Computed values

MACE-MPA-0 (machine-learned potential) predicts that SnSe2 in P42/mnm has a volume of 28 Å^3/atom. Experiment gives SnSe2 (P-3m1) a volume of 25.64 Å³/atom (diffraction).

PBEsol gives ZnMg3O4 in R-3m, No. 166 a calculated lowest direct bandgap of 3.073 eV.

LDA predicts that TiReSe4 in P-6m2 (at 2 GPa) has a calculated E_g of 0.0 eV.

PBEsol+D3 gives SnCdO2 in P4mm, No. 99 a calculated E_g of 0.5 eV.

PET-OMat-S (machine-learned potential) predicts that VNbTa in Imma, No. 74 has a volume of 17 Å^3/atom.

PBEsol predicts that hafnium mononitride (HfN) in Fm-3m, No. 225 (on the lattice of InN) has a ⟨d_NN⟩ of 2.325 Å and a mean Hf-site bond distance (CN = 6) of 2.325 Å.

SevenNet-l3i5+D3(BJ) (machine-learned potential) predicts that In4Se3S in Pm has an E_form of -0.5 eV atom⁻¹.

SevenNet-l3i5 (machine-learned potential) predicts that GaSn in Imm2 (+1% biaxial strain in the (001) plane) (remark: doubtful: it relaxed to a cell whose proportions differ from the given one's by over 8%) has a strain-induced change in total energy of 0.793 meV per atom and a mean in-plane stress (negative in compression) of 0.542 GPa.

HSE06@PBE predicts that GaAlB4N6 in Pm, No. 6 (-1% biaxial strain in the (001) plane) has a calculated lowest direct bandgap of 4.148 eV.

GLLB-SC predicts that MoW3S4Se4 in P3m1, No. 156 (-1% biaxial strain in the (0001) plane) has a calculated lowest direct bandgap of 1.483 eV.

PBE predicts that perovskite cesium calcium fluoride has a lowest ω_opt(Γ) (< 0 if imaginary) of 81.28 cm^-1, an average high-frequency dielectric constant of 2.313, a zero-frequency electronic refractive index (directional average) of 1.521 and a birefringence (n_e − n_o) of 0.000.

r²SCAN predicts that CaIn2Sn in P4/mmm (remark: doubtful) has a Fermi-surface average of v_F of 7.593 10⁵ m/s.

Stillinger-Weber (force field) predicts that CdZn2SSe2 in P3m1 (at 1 GPa) has a volume of 23 Å^3/atom.

LDA+U predicts that TiHfPb2O6 in P4/mmm, No. 123 has a calculated lowest direct bandgap of 1.963 eV.

PBEsol predicts that InCu2ScO4 in C2/m, No. 12 (-2.25% biaxial strain in the (001) plane, other dimensions held) (remark: doubtful) has a strain-induced change in total energy of 16.51 meV per atom.

LDA gives ZrHf4O10 in C2/m, No. 12 a calculated E_g of 3.5 eV.

rev-vdW-DF2 predicts that TaFeSe4 in P-6m2, No. 187 has an E_form of -0.5 eV atom⁻¹.

PBE gives Ge3S2Te in I4/mmm, No. 139 a volume of 23 Å^3/atom.

LDA predicts that Ge2CO6 in C222 has a calculated E_g of 3.9 eV.

PBE gives LiCuO in Cmme a harmonic average of the effective mass of holes over crystal directions of 0.858 m_0.

PBEsol gives NiPt2CoSi4 in Pm, No. 6 (on the lattice of CoPt2PdSi4) a near-Fermi-level density of states (DOS, window half-width ≈ 0.2 eV) of 0.307 states/eV per atom.

PBEsol predicts that a 2D form of platinum diselenide (PtSe2) (+2.4% uniaxial strain in its plane, at right angles to a shortest lattice vector, other dimensions held) (remark: doubtful) has a CBM effective mass of 0.28 m_0.

SCAN predicts that Nb2Hf3N5 in R-3m, No. 166 has a near-Fermi-level density of states (DOS, window half-width ≈ 0.2 eV) of 0.334 states/eV per atom.

GW (G₀W₀@PBE) gives B1 magnesia (+2.4% biaxial strain in the (001) plane, other dimensions held) a calculated lowest direct bandgap of 6.624 eV. Measurements on unstrained MgO (Fm-3m) find a band gap of 7.8 eV.